In3AsSb2 [Cm], Cm ordering by PBE => lattice constant a 7.944 Å, lattice constant b 13.76 Å, lattice constant c 4.582 Å, density 5.377 g/cm³, mean distance to the nearest neighbour 2.749 Å
Sr5Si3 [I4/mcm] by PBEsol => lattice constant a 7.973 Å, lattice constant c 15.65 Å, density 3.488 g/cm³, mean distance to the nearest neighbour 3.058 Å, shortest distance from Si to its first shell of neighbours 2.436 Å, longest distance from Si to its first shell of neighbours 3.382 Å; vs experiment: a = 8.089, c = 15.733 Å (298 K, diffraction)
SnGeSi2O8 [P1], (001) biaxial strain, ε = +3% by r2SCAN => lattice constant a 5.280 Å, lattice constant b 5.364 Å, lattice constant c 9.008 Å, density 2.977 g/cm³, mean distance to the nearest neighbour 1.689 Å, shortest distance from Ge to its first shell of neighbours 1.739 Å
Pt2TeSe3 [P2/m] by r²SCAN+D3(BJ) => lattice constant a 6.603 Å, lattice constant b 3.815 Å, lattice constant c 10.40 Å, density 9.569 g/cm³, mean distance to the nearest neighbour 2.544 Å, β of the conventional cell 90.75 °